{"compound": "Ga3P2Sb", "space_group": "Cm", "method": "hybrid DFT (HSE06)", "calculated energy band gap [eV]": 0.63, "observed": "Ga3P2Sb (alloy, F-43m): band gap 1.65 eV (film)"}
{"compound": "C", "space_group": "Fd-3m", "system": "+1.2% uniaxial strain along [111]", "method": "DFT (r2SCAN)", "remark": "without LO-TO splitting", "highest-frequency Γ mode without LO–TO splitting [cm⁻¹]": 1320, "observed": "unstrained C (diamond, Fd-3m): highest zone-centre phonon 1332 cm⁻¹ (single crystal, T2g, Raman)"}
{"compound": "RbInSbH", "space_group": "P3m1", "method": "DFT (r2SCAN)", "remark": "without LO-TO splitting", "highest-frequency Γ mode without LO–TO splitting [cm⁻¹]": 1421}
{"compound": "Ta3Pt", "space_group": "Pm-3n", "method": "DFT (r2SCAN)", "heat of formation [eV atom⁻¹]": -0.45}
{"compound": "AgCoZnGa", "space_group": "F-43m", "system": "using the IrCoZnGa cell parameters", "method": "HSE03", "density of states within about 0.2 eV of the Fermi energy [states/eV per atom]": 0.186, "spin polarization near EF [%]": -5.79, "largest local spin magnetic moment μ_spin [μ_B]": 1.743}
{"compound": "PtPd6Ag", "space_group": "Fm-3m", "method": "DFT (r2SCAN)", "density [g/cm^3]": 12.88, "average nearest-neighbour interatomic distance [Å]": 2.779, "a-axis length [Å]": 7.860, "avg. NN distance at the Ag site (12 neighbors) [Å]": 2.779}
{"compound": "Sc2O2Te", "space_group": "P-3m1", "method": "DFT-PBEsol", "bulk elastic modulus [GPa]": 120}
{"compound": "Ba4AsTe2I", "space_group": "I4/mmm", "system": "using the Ba4SbTe2I cell parameters", "method": "DFT (r2SCAN)", "frequency of the lowest Γ-point optical mode (negative values denote imaginary frequencies) [cm⁻¹]": 40.29}
{"compound": "Ru6Zn4SiGe", "space_group": "C2/m", "method": "HSEsol", "V/N [Å^3/atom]": 12.9}
{"compound": "NbRh2Hg", "space_group": "I4/mmm", "system": "+1% isotropic strain within the (001) plane", "method": "DFT (r2SCAN)", "ε⊥ (normal to the (001) plane) [%]": -1.210}
{"compound": "PoGa2S4", "space_group": "I4/m", "system": "+3.6% isotropic strain within the (001) plane", "method": "DFT-PBEsol", "calculated energy band gap [eV]": 1.62}
{"compound": "Y2IrNi3", "space_group": "R-3m", "method": "PET-OMat-S (machine-learned potential)", "V/N [Å^3/atom]": 16.0}